DFT results

| Compound | Space group | System | Functional | Remark | Formation energy from the elements [eV per atom] | lab value |
|---|---|---|---|---|---|---|
| thorutite (thorium titanate) | - | - | SevenNet-0 (machine-learned potential) | - | -3.37 | formation enthalpy = -3097 kJ/mol (298 K, oxide melt drop solution calorimetry) |
| rhombohedral perovskite lanthanum manganite | - | - | r²SCAN+rVV10 | doubtful: it includes the strain energy of another functional's geometry | -3.09 | LaMnO3 (Pnma): formation enthalpy = -1425 kJ/mol (298.15 K, experimental standard enthalpy) |
| Ta2Pd | Fmmm | - | r²SCAN | - | -0.23 | - |
| ScGe₂Sb₃Te₈ | #8 | ultrathin sheet, 1-layer | r²SCAN | doubtful: it includes the strain energy of another functional's geometry | -0.13 | - |